Calculated properties

| Crystal | Symmetry | Case | Functional | Result | expt. |
|---|---|---|---|---|---|
| Ga3AlSbAs3 | Pm | - | SevenNet-0 (machine-learned potential) | wavenumber of the lowest-lying optical phonon at the Brillouin zone centre (negative if imaginary) 57.82 cm-1 | - |
| Heusler MnPd2Sb | Fm-3m, cubic | under uniaxial strain of +1.6% in the [001] direction | DFT (LDA) | density of states within about 0.2 eV of the Fermi energy 0.450 states/eV per atom; mean carrier speed at the Fermi energy 5.202 10⁵ m/s; spin polarization P close to the Fermi level -15.86 %; highest spin moment of any atom 3.853 Bohr magnetons | unstrained MnPd2Sb (Fm-3m): ordered moment 4.4 μB (for Mn, magnetic and neutron diffraction study) |
| HfTaFe4 | P63mc, hexagonal | - | DFT-PBE | volume per atom 14 Å³ per atom | - |
| rock-salt ScN | Fm-3m | - | r²SCAN+SOC | volume per atom 11 Å³ per atom | volume 11.46 Å³/atom (diffraction) |